{"formula": "chalcopyrite copper indium sulfide", "sg": "I-42d, no. 122", "xc": "GGA-PBE", "V/N [Å^3/atom]": 21.7, "experiment": "volume 21.22 Å³/atom (diffraction)"}